Simulation summary

With PBEsol, we obtain for MgPtPdGe (Pmmm, No. 47) (remark: without LO-TO splitting) an ω_max(Γ) of 287 cm-1. Calculations on BaPtBiO₆ (P312, No. 149) (+0.5% uniaxial strain along [11-20]) with MACE-MPA-0 (machine-learned potential) (remark: without LO-TO splitting) yield an ω_max(Γ) of 564 cm-1. Calculations on ordered ZrIn₀.₅Ga₀.₅ (P4/mmm, No. 123) with HSE06 (remark: without LO-TO splitting) yield an ω_max(Γ) of 220 cm-1. With rVV10, we obtain for tantalum dioxide (P-3m1, No. 164) (remark: without LO-TO splitting) an ω_max(Γ) of 556 cm-1. With r²SCAN, we obtain for GeSi₅C₅Sn (P3m1, No. 156) (at 20 GPa) (remark: without LO-TO splitting) an ω_max(Γ) of 983 cm-1. With PBEsol+D3, we obtain for Sr₂AgAs (Fm-3m, No. 225) (remark: without LO-TO splitting) an ω_max(Γ) of 129 cm-1. In experiments on WS2 (P63/mmc), the highest zone-centre phonon is 438.3 cm⁻¹ (powder, 300 K, infrared reflectance). Calculations on 2H-tungsten disulphide with HSE06+D3 (remark: without LO-TO splitting) yield an ω_max(Γ) of 460 cm-1. Calculations on TiNbCoSi₂ (I-4m2, No. 119) with SevenNet-0 (machine-learned potential) (remark: without LO-TO splitting) yield an ω_max(Γ) of 584 cm-1. Calculations on ordered Cd₀.₈Hg₀.₂Te (R3m, No. 160) (+3% shear strain between [11-20] and [0001]) with PET-MAD-S 1.6 (machine-learned potential) (remark: without LO-TO splitting) yield an ω_max(Γ) of 158 cm-1. Calculations on Ta₃Cu (P4/mmm, No. 123) with SOGGA (remark: without LO-TO splitting) yield an ω_max(Γ) of 186 cm-1. With r²SCAN, we obtain for Zn₃Se₂Te (P3m1, No. 156) (remark: without LO-TO splitting) an ω_max(Γ) of 227 cm-1. With PBEsol, we obtain for B20 RhSi (P213) (remark: without LO-TO splitting) an ω_max(Γ) of 365 cm-1. Calculations on MgBeSe₂ (Cm, No. 8) with r²SCAN (remark: without LO-TO splitting) yield an ω_max(Γ) of 501 cm-1. Calculations on GeIBr (C2/m, No. 12) with r²SCAN+rVV10 (remark: without LO-TO splitting) yield an ω_max(Γ) of 189 cm-1. With SevenNet-0 (machine-learned potential), we obtain for PdAu₂Zn₂ (R-3m, No. 166) (remark: without LO-TO splitting) an ω_max(Γ) of 146 cm-1. Calculations on Mo₂Ru₄AgAl (R-3m, No. 166) with MACE-MPA-0 (machine-learned potential) (remark: without LO-TO splitting) yield an ω_max(Γ) of 341 cm-1.